{"formula": "Sc3HfCo4", "sg": "Pmmm", "case": "-0.75% biaxial strain in the (001) plane", "xc": "MACE-MPA-0 (machine-learned potential)", "mean atomic volume [Å3/atom]": 15.2}
{"formula": "Ag4 Pd1 Zn4", "sg": "I4/mmm", "xc": "HSE06 hybrid DFT", "DOS within ~0.2 eV of EF [states/eV per atom]": 0.268}
{"formula": "O5 Ta2", "sg": "C2/m", "case": "+2.4% uniaxial strain along [100]", "xc": "HSE06 hybrid DFT", "calculated minimum vertical band gap [eV]": 4.784, "expt.": "unstrained O5 Ta2 (Amm2): band gap 4.0 eV (powder, diffuse reflectance)"}
{"formula": "Zr5Ta", "sg": "P-62m", "xc": "r2SCAN meta-GGA", "DOS within ~0.2 eV of EF [states/eV per atom]": 1.232}
{"formula": "H2 N1 Tl1", "sg": "P2₁/m", "case": "+1.5% biaxial strain in the (001) plane, other dimensions held", "xc": "vdW-DF2", "remark": "doubtful: a control may not isolate what it is meant to, or may not be quite as described", "calculated minimum vertical band gap [eV]": 1.124}
{"formula": "Au1 La3 N3", "sg": "P4/mmm", "xc": "vdW-DF-C09", "formation energy [eV atom⁻¹]": -1.50}
{"formula": "Hf2TiSe6", "sg": "C2/m", "case": "-1% uniaxial strain along [010]", "xc": "HSE06+D3", "calculated minimum vertical band gap [eV]": 0.669, "E_strained − E_unstrained [meV atom⁻¹]": 0.984, "uniaxial normal stress (compression negative) [GPa]": -1.245}
{"formula": "La3 Lu1 O9 Y2", "sg": "P3m1", "xc": "HSE06 hybrid DFT", "calculated minimum vertical band gap [eV]": 5.189}
{"formula": "RaCrS2", "sg": "P4/nmm", "case": "spins alternating (110) planes", "xc": "SCAN", "magnetization M [μ_B/atom]": 0.00}
{"formula": "Nb1 O5 V1", "sg": "Cc", "case": "+2% uniaxial strain along [010]", "xc": "r2SCAN meta-GGA", "a [Å]": 12.30, "cell length b [Å]": 4.876, "lattice constant c [Å]": 5.472, "mass per unit volume [g cm⁻³]": 4.683, "average nearest-neighbor distance [Å]": 1.774, "d_min(O–first shell) [Å]": 1.629}
{"formula": "CsNiBr3", "sg": "P63/mmc", "xc": "MACE-MPA-0 (machine-learned potential)", "mean atomic volume [Å3/atom]": 33.1, "expt.": "volume 29.66 Å³/atom (100 K, diffraction)"}
{"formula": "Ce1 Pt1 Si1", "sg": "I4₁md", "case": "at 4.5 GPa", "xc": "r2SCAN meta-GGA", "mean atomic volume [Å3/atom]": 20.0}